Calculations on a sheet of GeHSi₃ (Br substitution at the outermost H sites) with DFT-PBE yield an electron affinity χ of 4.77 eV.
With DFT (LDA), we obtain for a sheet of rhombohedral Bi₂MnTe₄ (R-3m, No. 166) (1L nanosheet) an electron affinity χ of 4.18 eV.
Calculations on a neutral H vacancy in fluorite-type NbH2 (Fm-3m) (24-atom cell, Nb-rich) with DFT-r2SCAN (remark: doubtful: it includes the strain energy of another functional's geometry) yield an E_f of -0.07 eV.
With PW91, we obtain for tetragonal As₂BaCoCu(100) surface (I-4m2, No. 119) (4.1 Å thin film) a workfunction of 4.12 eV.
With DFT-PBEsol, we obtain for wurtzite CdS(11-20) surface (8.4 Å thin film) (remark: doubtful: it includes the strain energy of another functional's geometry) a γ_surf of 0.37 J m⁻².
With DFT-PBE, we obtain for the (100) surface of ScAlN2 (C2/m) (6.6 Å film) an IP of 3.99 eV.
With MACE-MPA-0+D3(BJ) (machine-learned potential), we obtain for Sn-site Bi in trigonal S₃SeSnTi (P3m1, No. 156) (1 out of 4) a substitution energy E_sub of 1.27 eV.
With AM05, we obtain for a neutral Zn vacancy (site 3 of 3) in monoclinic S₃Te₂Zn₅ (C2, No. 5) (supercell size: 40 atoms, reference: pure elements) (remark: doubtful: it includes the strain energy of another functional's geometry) an E_f of 2.25 eV.
With DFT-PBE, we obtain for Al-site Zn (next to 8 Al and 4 Ta) in tetragonal Al₆NbTa (P4/mmm, No. 123) (8.33% Zn doping) a lattice parameter along the a axis of 3.851 Å, a c-axis length of 8.626 Å, a doped-site bond distance d_avg, averaged over the 12 nearest neighbours of 2.823 Å and a change in average atomic volume of -0.043 %.
With DFT-PBE, we obtain for InAl2N3 (Cm) a lattice parameter along the a axis of 12.08 Å, a cell parameter along the b axis of 3.255 Å and a c-axis length of 7.724 Å.
With DFT-r2SCAN, we obtain for a neutral Mo vacancy (site 3 of 3) in WMo3S6Se2 (P3m1) (36-atom cell) a net spin magnetisation per cell of 0.076 μ_B and a largest on-site spin moment of 0.013 μ_B.
With DFT-PBE, we obtain for the (11-20) surface of AgCuAl2 (P-6m2) (7.1 Å film) (remark: doubtful: it includes the strain energy of another functional's geometry) a γ_surf of 0.86 J m⁻².
Calculations on hexagonal CdMg₁₀Pb(10-10) surface (P-62m, No. 189) (9.5 Å thin film) with DFT-PBEsol yield a mean nearest-neighbour distance of 2.970 Å, a z_max − z_min of the slab's atomic positions of 8.620 Å and a shortest interatomic distance of 2.831 Å.
With PET-OMat-S (machine-learned potential), we obtain for the (010) surface of YScO3 (P21/m) (7.5 Å film) a γ_surf of 1.05 J m⁻².
With BLYP, we obtain for a neutral Al-on-Ga antisite in orthorhombic AlAs₃Ga₂ (Imm2, No. 44) (supercell size: 30 atoms, reference: pure elements) (remark: doubtful: it includes the strain energy of another functional's geometry) an E_f of -0.67 eV.
Calculations on the (0001) surface of α-quartz SiO2 (P3121) (5.5 Å film) with DFT-r2SCAN yield an electron affinity χ of 4.47 eV. In the lab, SiO2 (amorphous) shows an electron affinity of 0.9 eV (300 K, approximate).
Calculations on CsI3 (Pnma) with optB88-vdW yield an average volume per atom of 48.0 Å^3/atom. Experimentally, CsI3 (Pnma) has a volume of 47.45 Å³/atom (diffraction).
Calculations on orthorhombic SbZn with PET-OMat-S+D3(BJ) (machine-learned potential) yield an average volume per atom of 24.0 Å^3/atom. Experiment gives it a volume of 24.41 Å³/atom (diffraction).
With DFT-PBEsol, we obtain for rhombohedral InN₂Sc (R-3m, No. 166) a direction-averaged optical dielectric constant of 9.093 and a mean long-wavelength refractive index of 3.015.
With DFT-PBE, we obtain for cubic FeHfSe(110) surface (F-43m, No. 216) (8.1 Å thin film) (remark: doubtful) a workfunction of 3.59 eV.
Calculations on a neutral P vacancy in zincblende BP (F-43m, No. 216) (calculated in a cell of 32 atoms) with DFT-PBEsol (remark: doubtful: the moment doesn't fit the electron count, so bands are partly filled on this k-mesh) yield a net spin magnetisation per cell of 0.813 μ_B and a largest on-site spin moment of 0.031 μ_B.
Calculations on rhombohedral Cd₅SSe₄(11-20) surface (R3m, No. 160) (6.5 Å thin film) with RPBE (remark: doubtful: it includes the strain energy of another functional's geometry) yield a γ_surf of 0.26 J m⁻².
With DFT-PBE, we obtain for tetragonal Cr₂MgO₄ (I4₁/amd, No. 141) a largest on-site spin moment of 2.995 μ_B. As measured, it has an ordered moment of 1.63 μB (for Cr, neutron powder diffraction).
With DFT-PBE, we obtain for a neutral Hf-on-Ti antisite in orthorhombic C₄Hf₃Ti (Cmmm, No. 65) (calculated in a cell of 32 atoms) a N(E) within ~0.4 eV of E_F of 0.151 states/eV per atom.
Calculations on rhombohedral C₂HfSi(11-20) surface (R3m, No. 160) (9.9 Å thin film) with PET-OMAD-S (machine-learned potential) yield a γ_surf of 1.42 J m⁻².
With SCAN, we obtain for α-PbO2-type GeO₂(001) surface (9.6 Å thin film) a calculated direct band gap of 2.917 eV. As measured, bulk GeO2 (rutile, P42/mnm) has a band gap of 4.68 eV (10 K, optical absorption).
With DFT (LDA), we obtain for a neutral Al-on-P antisite in rhombohedral Al₂AsP (R-3m, No. 166) (supercell size: 52 atoms, reference: pure elements) (remark: doubtful: it includes the strain energy of another functional's geometry) an E_f of 1.61 eV.
Calculations on cubic CrGe₂Mn(110) surface (Fm-3m, No. 225) (8.2 Å thin film) with DFT (LDA) yield a N(E) within ~0.2 eV of E_F of 0.862 states/eV per atom, a degree of spin polarisation around E_F of -10.05 % and a largest on-site spin moment of 2.063 μ_B.
With DFT (LDA), we obtain for monoclinic GeO₇SiY₂ (Cm, No. 8) (remark: doubtful: it includes the strain energy of another functional's geometry) a ΔE_mix vs. C2/m Y₂Si₂O₇ and C2/m Y₂Ge₂O₇ of 5.643 meV/atom.
With PET-OMat-S (machine-learned potential), we obtain for rhombohedral CuMgO₃ (R-3, No. 148) an average volume per atom of 10.1 Å^3/atom.
Calculations on rhombohedral AlGaInO₆Sc (R3, No. 146) with MACE-MPA-0 (machine-learned potential) yield a K_0 of 185 GPa.
With LAK, we obtain for the neutral H interstitial in rhombohedral AlIr (R-3m, No. 166) (Al-rich limit, 32-atom supercell) (remark: doubtful: it includes the strain energy of another functional's geometry) an E_f of 0.98 eV.